DFT results

We ran DFT (PBEsol) on AlBN2 [P3m1] (-2.4% biaxial strain in the (0001) plane, other dimensions held) and found that its static dielectric constant is 9.5.
We ran DFT (r2SCAN) on Zr3TiSi4 [Pm] (under uniaxial strain of -2% in the [010] direction) and found that its longest Si–neighbour distance in the first coordination sphere is 2.977 Å and its average lateral strain is 0.588 %.
When SnSiO4 [P2] ((100)-plane biaxial strain: -2.4%) is calculated with MACE-MPA-0 (machine-learned potential), the strain energy is 3.140 meV atom⁻¹ and the average of the two in-plane principal stresses (tension taken as positive) is -1.434 GPa.
We ran hybrid DFT (HSE06) on a sheet of WS2 (+1.5% biaxial strain in its plane) (remark: doubtful: the step to a band edge, which was taken from another method's bands, may not hold here) and found that its electron affinity is 4.02 eV.
We ran GFN1-xTB (tight binding) on Ga3AlP2As2 [Cm] (under uniaxial strain of -1.5% in the [001] direction) and found that its cell volume per atom is 22.5 Å3/atom.
We ran rev-vdW-DF2 on CrNiAs2Se6 [C2] (at 8 GPa) and found that its longest Ni–neighbour distance in the first coordination sphere is 2.383 Å and its volume change is -12.67 %.
We ran DFT (PBE) on Fe2CoNi [P2/m] ((100)-plane biaxial strain: -1.6%) and found that its density of states within about 0.2 eV of the Fermi energy is 0.951 states/eV per atom, its spin polarization P close to the Fermi level is -66.95 %, its highest spin magnetic moment among all atomic sites is 2.593 μB, its strain energy is 8.174 meV atom⁻¹ and its average of the two in-plane principal stresses (tension taken as positive) is -7.057 GPa.
When GaGeSbSe4 [I-4m2] (at 6 GPa) is calculated with DFT (LDA), the density of states within about 0.2 eV of the Fermi energy is 0.289 states/eV per atom.
When CaLiBi [P4/nmm] is calculated with DFT (PBEsol), the frequency of the lowest Γ-point optical mode (negative values denote imaginary frequencies) is 56.76 cm-1.
When RuIr [P-6m2] (+1% biaxial strain in the (10-10) plane, other dimensions held) is calculated with DFT (PBEsol), the density of states within about 0.2 eV of the Fermi energy is 0.903 states/eV per atom, the avg. Fermi velocity v_F is 5.448 10⁵ m/s, the strain energy is 7.405 meV atom⁻¹ and the average of the two in-plane principal stresses (tension taken as positive) is 8.520 GPa.
We ran PET-MAD-S 1.6 (machine-learned potential) on Nb2SSe3 [P3m1] (remark: doubtful: it includes the strain energy of another functional's geometry) and found that its formation energy is -1.02 eV per atom.
We ran DFT (PBE) on L10 PdZn [P4/mmm] (+1.6% uniaxial strain along [001]) and found that its cell volume per atom is 14.4 Å3/atom. In the lab, unstrained PdZn (P4/mmm) shows a volume of 14.06 Å³/atom (diffraction).
We ran DFT (PBE) on HfWSe5 [I4mm] (at 2 GPa) and found that its lattice constant a is 6.841 Å, its unit-cell parameter c is 11.55 Å, its mass per unit volume is 4.650 g/cm³, its average nearest-neighbor distance ⟨d_NN⟩ is 2.392 Å, its minimum first-shell coordination distance d_min of W is 2.314 Å and its longest W–neighbour distance in the first coordination sphere is 2.418 Å.
When W5MoN6 [Imm2] ((001)-plane biaxial strain: +4.5%) is calculated with DFT (PBEsol), the cell volume per atom is 10.7 Å3/atom.
We ran PBE+U on Na3Eu3GaAs4 [P63mc] and found that its cell volume per atom is 27.5 Å3/atom.
When PtCo3V2Si2 [Pm] is calculated with DFT (r2SCAN), the density of states within about 0.2 eV of the Fermi energy is 0.598 states/eV per atom.
When BaSe3 [P-421m] ((001)-plane biaxial strain: +2.25%) is calculated with DFT (PBEsol), the frequency of the lowest Γ-point optical mode (negative values denote imaginary frequencies) is 52.56 cm-1.
When Mg2SnGeO6 [R3] is calculated with rigid-ion Morse (force field), the frequency of the lowest Γ-point optical mode (negative values denote imaginary frequencies) is 179.7 cm-1.
When FeCo2MnNi4 [P-4m2] is calculated with DFT (PBEsol), the lattice constant a is 3.514 Å, the unit-cell parameter c is 6.892 Å, the mass per unit volume is 9.041 g/cm³ and the average nearest-neighbor distance ⟨d_NN⟩ is 2.451 Å.
We ran DFT (r2SCAN) on ZrPtSi [Pnma] and found that its cell volume per atom is 16.4 Å3/atom. In the lab, it shows a volume of 16.17 Å³/atom (295 K, diffraction).
We ran PBE+U on Cs3RbV2F12 [P-4m2] and found that its highest spin magnetic moment among all atomic sites is 0.980 μB.
When InGaMgO4 [R3m] is calculated with SevenNet-0 (machine-learned potential), the cell volume per atom is 12.0 Å3/atom.
When LaB6 [Pm-3m] (pressure: 2.5 GPa) is calculated with MACE-MPA-0 (machine-learned potential), the cell volume per atom is 10.3 Å3/atom. Measurements on LaB6 (Pm-3m) at ambient pressure find a volume of 10.26 Å³/atom (diffraction).
We ran DFT (PBE) on Hf3Ta2WN6 [P-6] and found that its lattice constant a is 5.278 Å, its unit-cell parameter c is 5.922 Å, its mass per unit volume is 13.54 g/cm³, its average nearest-neighbor distance ⟨d_NN⟩ is 2.138 Å, its minimum first-shell coordination distance d_min of Ta is 2.182 Å and its longest Ta–neighbour distance in the first coordination sphere is 2.196 Å.
When TaVC2 [P4/mmm] is calculated with DFT (PBE), the density of states within about 0.2 eV of the Fermi energy is 0.490 states/eV per atom and the avg. Fermi velocity v_F is 5.295 10⁵ m/s.
We ran SevenNet-0 (machine-learned potential) on ScInO3 [R32] (-1% biaxial strain in the (0001) plane) and found that its cell volume per atom is 12.5 Å3/atom.
When 4H-Cu is calculated with DFT (PBE) (remark: without LO-TO splitting), the ω_max(Γ) is 240 cm-1.
When HfSnO4 [Cmmm] ((100)-plane biaxial strain: +1.6%) is calculated with DFT (LDA), the hole effective mass (harmonic mean over directions) is 1.674 m₀, the strain energy is 9.972 meV atom⁻¹ and the average of the two in-plane principal stresses (tension taken as positive) is 8.281 GPa.
When pyrite-type SnO2 [Pa-3] (pressure: 8 GPa) is calculated with optB88-vdW (remark: doubtful), the hole effective mass (harmonic mean over directions) is 2.950 m₀.
When rock-salt ZrN ((001)-plane biaxial strain: -1.5%) is calculated with RPBE (remark: without LO-TO splitting), the ω_max(Γ) is 505 cm-1.
We ran DFT (PBEsol) on La3Sc2N5 [C2/m] ((001)-plane biaxial strain: +0.5%) and found that its strain energy is 0.616 meV atom⁻¹ and its average of the two in-plane principal stresses (tension taken as positive) is 1.406 GPa.
When rhombohedral LaFeO3 [R-3c] (antiferromagnetic order between adjacent (0001) planes) is calculated with WC (remark: doubtful: it includes the strain energy of another functional's geometry), the total energy with respect to the ferromagnetically initialised solution is -28.46 meV per Fe atom.